We ran PET-OMat-S (machine-learned potential) on AuCu2Sn4 in R-3m (remark: without LO-TO splitting) and found that its highest optical phonon frequency at Γ is 169 cm^-1.
When VHf2Se6 in P-31m is calculated with PBEsol+DMFT, the largest lasting magnetic moment of any d shell in the paramagnetic regime is 1.366 μB, the largest instantaneous d-shell magnetic moment is 2.104 μB and the mass enhancement factor is 2.192.
When the (110) surface of SrPdTe in I41md (9.4 Å film) is calculated with optB88-vdW, the VBM depth below vacuum is 3.90 eV.
When a sheet of CaMgP2Se6 in R3 (3 layers) is calculated with r2SCAN+D3(BJ), the m_e* is 0.47 m₀.
We ran optPBE-vdW on a (100)-oriented WTi2VO8 surface in Cmmm (9.8 Å film) (remark: not the ground state) and found that its work function Φ is 5.16 eV.
We ran mBEEF on ErCoSi2 in Cmcm (remark: doubtful: it includes the strain energy of another functional's geometry) and found that its formation enthalpy is -0.69 eV per atom.
We ran HISS on a (11-20)-oriented Rb3Na2AuSb2 surface in R-3m (11.5 Å film) and found that its VBM depth below vacuum is 2.97 eV.
We ran r²SCAN on a neutral Ca vacancy in Ca2Ag3AlSn4 in P-4m2 (30-atom cell, from the pure elements) and found that its E_form is 2.71 eV.
We ran GGA-PBEsol on FeCo3Ge in Cmcm (remark: without LO-TO splitting) and found that its highest optical phonon frequency at Γ is 300 cm^-1.
We ran LDA on a neutral sulfur-on-selenium antisite (site 5 of 7) in Hf2Ti2SSe7 in P3m1 (36-atom cell, from the pure elements) (remark: doubtful: it includes the strain energy of another functional's geometry) and found that its E_form is -0.62 eV.
We ran GGA-PBEsol on NaAg3Al2B2S8 in C2 and found that its m_e* is 0.24 m₀.
We ran r²SCAN on VMoPt12Pd2 in I4/mmm and found that its volume is 15.0 Å3/atom.
When ScCrS3 in R-3 is calculated with DD-r2SCANH, the computed maximum bandgap in the neighbourhood of the Fermi energy is 1.601 eV, the computed electronic gap between occupied and empty levels is 1.601 eV and the largest local magnetic moment (spin contribution) is 2.918 μB.
When Sc6GeS5 in C2/m is calculated with r²SCAN, the DOS near E_F (about ±0.4 eV) is 0.438 states/eV per atom, the modulus of rigidity (Hill average) is 61.68 GPa, the Hill-averaged Young's modulus is 153.2 GPa, the Poisson's ratio (Hill) is 0.242, the polycrystalline longitudinal sound velocity is 6.894 km s⁻¹ and the transverse wave speed c_T in a polycrystalline solid is 4.024 km s⁻¹.
We ran r2SCAN+rVV10 on body-centered tetragonal Ga and found that its DOS near E_F (about ±0.2 eV) is 0.336 states/eV per atom and its mean Fermi speed is 18.34 10⁵ m/s.
When a neutral lutetium monovacancy (8-fold site) in Lu5Si3 in P63/mcm (32-atom cell) is calculated with vdW-DF, the DOS near E_F (about ±0.4 eV) is 0.497 states/eV per atom.
When Co2Ni2GeSi3 in Fmm2 is calculated with GGA-PBEsol, the magnetic moment is 0.08 μ_B/atom.
When a (010)-oriented CaCO3-IIIb surface in P-1 (12.1 Å film) is calculated with HSE, the computed E_g^dir is 6.382 eV.
We ran LDA on AgHg2GaSe3S in Cm (remark: doubtful: it includes the strain energy of another functional's geometry) and found that its formation enthalpy is -0.32 eV per atom.
When a neutral germanium monovacancy (site 2 of 4) in Ge4SSe3 in Pc (32-atom cell) is calculated with r2SCAN+rVV10, the computed maximum bandgap in the neighbourhood of the Fermi energy is 0.868 eV and the computed electronic gap between occupied and empty levels is 0.328 eV. As measured, GeS0.25Se0.75 (alloy, Pnma) has a band gap of 1.27 eV (nanostructure, diffuse reflectance).
We ran MACE-MPA-0 (machine-learned potential) on Ru5NiPt2 in C2/m and found that its transverse wave speed c_T in a polycrystalline solid is 3.347 km s⁻¹ and its θ_D from elastic constants is 460.5 K.
When ZrTi3N4H4 in I4mm is calculated with MS0 (remark: doubtful: it includes the strain energy of another functional's geometry), the enthalpy of mixing ΔH_mix from the P4/nmm end members ZrNH and TiNH is 15.41 meV atom⁻¹.
When a (010)-oriented MnSnSb2O8 surface in Cmmm (3.4 Å film) is calculated with r²SCAN (remark: not the ground state), the magnetic moment is 0.25 μ_B/atom.
When Y3ScGeBiTe2 in Pm is calculated with r²SCAN, the incompressibility is 63 GPa.
We ran HSE on CuAl2-type FeGe2 (remark: doubtful: it includes the strain energy of another functional's geometry) and found that its formation enthalpy is 0.12 eV per atom.
We ran MVS on a neutral scandium-on-zirconium antisite in Sc3ZrSb2 in P-4m2 (24-atom cell) and found that its DOS near E_F (about ±0.4 eV) is 0.749 states/eV per atom.
We ran HSE on NaNb3O8 in Pmmn and found that its computed maximum bandgap in the neighbourhood of the Fermi energy is 4.224 eV and its computed electronic gap between occupied and empty levels is 4.224 eV.
When hydrogen replacing oxygen (next to 2 Si) in K2NiF4-type Ca2SiO4 (1 in 20) is calculated with GGA-PBEsol, the ΔE_sub is 6.61 eV.
When a (100)-oriented NdIrSi3 surface in I4mm (8.4 Å film) is calculated with GGA-PBEsol, the γ_surf is 1.49 J m-2.
We ran HSE on BaCaMg in I4mm and found that its DOS near E_F (about ±0.4 eV) is 0.908 states/eV per atom.
We ran r2SCAN+rVV10 on a sheet of Mo4Se7S in R3m (2 layers) (remark: doubtful) and found that its VBM depth below vacuum is 5.30 eV.
We ran LDA on a neutral vanadium-on-lanthanum antisite in MgLa2VO6 in R-3 (30-atom cell, from the pure elements) (remark: doubtful: it includes the strain energy of another functional's geometry) and found that its E_form is 5.52 eV.